Computed values

r2SCAN gives ZrGeO4 (I41/amd) (+1% biaxial strain in the (001) plane) (remark: without LO-TO splitting) a highest zone-center phonon frequency of 893 cm⁻¹. In the lab, unstrained ZrGeO4 (I41/a) shows a highest zone-centre phonon of 802 cm⁻¹ (powder, Raman spectroscopy). r2SCAN predicts that Ni2Al (Cmc21) (remark: without LO-TO splitting) has a highest zone-center phonon frequency of 369 cm⁻¹. MACE-MPA-0 (machine-learned potential) predicts that YSrBaAsO₆ (F4̄3m) (remark: without LO-TO splitting) has a highest zone-center phonon frequency of 713 cm⁻¹. r2SCAN predicts that Zn₃AuPd₂ (P4/mmm) (10 GPa) (remark: without LO-TO splitting) has a highest zone-center phonon frequency of 224 cm⁻¹. PBEsol predicts that Sn₂Zn₂As₃Sb (C2) (under biaxial strain of -0.8% in the (001) plane) (remark: without LO-TO splitting) has a highest zone-center phonon frequency of 238 cm⁻¹. r2SCAN predicts that TiNH (F-43m) (remark: without LO-TO splitting) has a highest zone-center phonon frequency of 1128 cm⁻¹. r2SCAN gives ZnTe (P6₄22) (+2.25% uniaxial strain parallel to [0001]) (remark: without LO-TO splitting) a highest zone-center phonon frequency of 182 cm⁻¹. In experiments on unstrained ZnTe (zinc blende, F-43m), the highest zone-centre phonon is 177 cm⁻¹ (single crystal, 300 K, off-resonance Raman). r2SCAN+rVV10 predicts that ZnGe₃O₄ (Pmm2) (remark: without LO-TO splitting) has a highest zone-center phonon frequency of 565 cm⁻¹. PET-OMat-S (machine-learned potential) gives Ag2CdGeS4 (I-42m) (-1% uniaxial strain along [100]) (remark: without LO-TO splitting) a highest zone-center phonon frequency of 346 cm⁻¹. MACE-MPA-0 (machine-learned potential) gives MoNaCsCl₆ (P312) ((0001) biaxial strain, ε∥ = +2.4%, ε⊥ = 0) (remark: without LO-TO splitting) a highest zone-center phonon frequency of 300 cm⁻¹. HSE06 predicts that B1 InN (+0.5% uniaxial strain parallel to [111]) (remark: without LO-TO splitting) has a highest zone-center phonon frequency of 277 cm⁻¹. Experiment gives InN (F-43m) a highest zone-centre phonon of 457 cm⁻¹ (film, Raman scattering). MACE-MPA-0 (machine-learned potential) predicts that Li₂SrSiSSe₃ (Cm) (remark: without LO-TO splitting) has a highest zone-center phonon frequency of 464 cm⁻¹.